Simulation summary

Formula	Symmetry	System	Functional	Remark	Result	expt.
trigonal Fe₅Pb	P3̄m1	-	BEEF-vdW	-	magnetic moment per atom 2.04 μB/atom	-
alpha-Mg₂V₂O₇	-	uniaxial strain ε = -2% along [010]	r²SCAN	without LO-TO splitting	top zone-centre optical mode 1007 1/cm	-
cubic CoIn	Pm3̄m	-	r²SCAN	-	Debye temperature from elastic constants 352.1 K	-
monoclinic Nb₃Cr	C2/m	-	HSE06	-	volume 16.3 Å^3/atom	-
Sn5C2Ge3	R3m	-	r²SCAN	-	volume 23.5 Å^3/atom	-
cubic ZrFe₂Ge	Fm3̄m	-	vdW-DF	without LO-TO splitting	top zone-centre optical mode 246 1/cm	-
cubic NaMoIn₂F₆	Fm3̄m	-	MACE-MPA-0 (machine-learned potential)	-	volume 18.1 Å^3/atom	-
Si3Ge5	R3m	-1.5% biaxial strain in the (0001) plane	Tersoff (force field)	-	strain energy per atom 6.119 meV/atom; average in-plane normal stress (+ tensile, − compressive) -3.085 GPa	-
SrMg2Au2Pb2	R-3m	-	PET-MAD-S 1.6 (machine-learned potential)	without LO-TO splitting	top zone-centre optical mode 236 1/cm	-
trigonal InAl₅As₃Sb₃	P3m1	-	PBEsol	-	formation energy from the elements -0.20 eV/atom	-
trigonal ScBiGa₂O₆	P3̄	fixed YScGa₂O₆ cell	r²SCAN	-	directionally averaged hole effective mass (harmonic mean) 1.714 mₑ	-
413 MAX phase Ti₄AlN₃	-	(0001) biaxial strain, ε = -1.2%	GFN1-xTB (tight binding)	-	volume 10.1 Å^3/atom	unstrained Ti4AlN3 (P63/mmc): volume 11.33 Å³/atom (diffraction)
monoclinic ordered SrHf₀.₅Zr₀.₅Sb₂	P2/m	fixed Ca₂HfZrSb₄ cell	HSE06	-	electronic DOS in a window of about ±0.2 eV centered on the Fermi energy 0.136 states/eV per atom	-
HfTiV2Se2Te6	P1	on the lattice of HfTiZr2Se2Te6	rVV10	-	computed bandgap energy 0.00 eV	-
SiGeS4	I-4	-	PBEsol	-	computed bandgap energy 2.20 eV	-
triclinic C₇H₅NO₅	P1̄	-	HSE06+D3	-	volume 9.9 Å^3/atom	volume 10.21 Å³/atom (298 K, diffraction)